Calculated properties

LaCo4Sn3Sb9 (#146), temperature: 300, bands: hse06, doping: 19 | Boltzmann transport at a constant relaxation time (r2SCAN's bands fitted to HSE06's, with spin-orbit coupling) | S (n_e = 10¹⁹ cm⁻³, T = 300 K, constant τ) -378 uV/K | transport effective mass at an electron density of 10¹⁹ cm⁻³ and 300 K 0.50 m₀ | complexity factor at 300 K under 10¹⁹ cm⁻³ electron doping 7.3 | power factor S²σ at optimal electron doping at 300 K for a relaxation time of 10 fs 32.0 μW/(cm K²) | peak thermoelectric power factor (PF) for electrons along the most favorable axis at 300 K with a constant relaxation time of 10 fs 34.1 μW/(cm K²) | n-type power factor anisotropy at 300 K (best-axis peak over worst-axis value at the same doping) 1.1
ScGe (Pnma), spin-orbit: if heavy | anisotropic Eliashberg theory in r2SCAN | T_c (anisotropic Eliashberg, r2SCAN, any SOC correction included) 0.0 K
SnTe3(114) surface (#123) | r2SCAN+rVV10 | surface energy per unit area 0.29 J/m²
InAlP2 (I-42d) | G0W0 with spin-orbit coupling | calculated E_g 2.55 eV; vs expt.: Al0.5In0.5P (alloy, F-43m): smallest direct gap 2.69 eV (film, 5 K)
PbBiTe4 (#166) | r2SCANh | calculated E_g 0.82 eV
MnNi2Al3 (#164) | DFT-r2SCAN | crystallographic density D_x 5.55 g/cm³ | formation energy with respect to competing phases 59 meV/atom | cohesive energy per atom 4.38 eV atom⁻¹ | DOS at the Fermi level 0.35 per eV per atom
AgCd4O4 (#87) | DFT-PBEsol | magnetic moment 0.00 μ_B/atom
Na2BiTiNb3O4F16 (#1) | r2SCANh | enthalpy of formation -3.20 eV atom⁻¹
Be6Al6C3Se5S4 (#3) | DFT-r2SCAN | crystallographic density D_x 3.36 g/cm³ | formation energy with respect to competing phases 23 meV/atom | cohesive energy per atom 4.65 eV atom⁻¹
NiCoO2 (#11) | DFT-r2SCAN | maximum atomic magnetic moment μ_max 0.80 Bohr magnetons | spontaneous magnetization 0.00 T | E(lowest non-FM order) − E(FM) -13 meV per magnetic atom
Bi3S4(0001) surface (#166) | r2SCAN+D4 | workfunction 4.79 eV
PuO3 (#15) | DFT-r2SCAN | enthalpy of formation -2.59 eV atom⁻¹
K6NaCaSc(CN2)6 (#10) | DFT-r2SCAN | calculated E_g 3.56 eV
Ta5ZnGe2 (I4/mcm) | DFT-r2SCAN | crystallographic density D_x 14.01 g/cm³ | formation energy with respect to competing phases 28 meV/atom | cohesive energy per atom 6.43 eV atom⁻¹ | DOS at the Fermi level 0.40 per eV per atom
Mo6IrSi (Pm-3), (321) surface | DFT-PBEsol | surface energy per unit area 3.18 J/m²
Ta7W (Pm-3) | revTPSS | crystallographic density D_x 16.95 g/cm³ | DOS at the Fermi level 1.23 per eV per atom